Within optB88-vdW, Cs₃Nb₂AsSe₁₁ in Cc, #9 is found to have a lattice constant a of 15.368 Å, a lattice constant b of 13.810 Å, a lattice constant c of 10.233 Å and a cell angle β of 98.30 degrees.
As measured, Pb4Ga4GeS12 (P-421c) has a = 12.673, c = 6.128 Å (tetragonal). Pb₄Ga₄GeS₁₂ in P4̄2₁c, #114 was studied in LAK, where its lattice constant a equals 12.973 Å and its lattice constant c equals 6.356 Å.
As measured, RhSn2 (I4/mcm) has a = 6.4, c = 5.64 Å (C16, above 500 C form). RhSn₂ in I4/mcm, #140 was studied in RPBE, where its lattice constant a equals 6.544 Å and its lattice constant c equals 5.804 Å.
When Mg2Ge (Fm-3m) is measured, a = 6.38 Å (antifluorite, 298 K). Within MS2, antifluorite magnesium germanide is found to have a lattice constant a of 6.349 Å.
Measurements on GdPt2 (Fd-3m) find a = 7.637 Å (MgCu2 type). C15 GdPt₂ was studied in r2SCAN+rVV10, where its lattice constant a equals 7.643 Å.
In experiments on EuIr2Si2 (I4/mmm), a = 4.074, c = 10.108 Å (diffraction). EuIr₂Si₂ in I4/mmm, #139 was studied in vdW-DF3-opt2, where its lattice constant a equals 4.098 Å and its lattice constant c equals 10.105 Å.
Experiment gives Ba5Ta4O15 (P-3m1) a = 5.776, c = 11.82 Å (diffraction). hexagonal perovskite Ba₅Ta₄O₁₅ was studied in PBE+D3, where its lattice constant a equals 5.802 Å and its lattice constant c equals 11.843 Å.
Within r2SCAN+rVV10, NaYbP₂S₆ in P1̄, #2 is found to have a lattice constant a of 6.846 Å, a lattice constant b of 7.052 Å, a lattice constant c of 9.088 Å, a cell angle α of 87.44 degrees, a cell angle β of 87.72 degrees and a cell angle γ of 88.54 degrees.
In experiments on LaSi2 (I41/amd), a = 4.272, c = 13.72 Å (ThSi2 type). α-ThSi2-type lanthanum disilicide was studied in DFT-PBEsol, where its lattice constant a equals 4.277 Å and its lattice constant c equals 13.803 Å.
Within DFT-PBEsol, titanium tetrachloride (TiCl₄) in P2₁/c, #14 is found to have a lattice constant a of 10.131 Å, a lattice constant b of 6.773 Å, a lattice constant c of 10.142 Å and a cell angle β of 102.45 degrees.
In the lab, BiTaO4 (Pnna) shows a = 5.638, b = 11.773, c = 4.961 Å (diffraction, on the paper's own axes). BiTaO4 in Pnna was studied in vdW-DF3-opt2, where its lattice constant a equals 5.677 Å, its lattice constant b equals 11.786 Å and its lattice constant c equals 4.989 Å.
Experimentally, TaN (Fm-3m) has a = 4.33 Å (powder). δ-TaN in Fm-3m was studied in r2SCANh, where its lattice constant a equals 4.386 Å.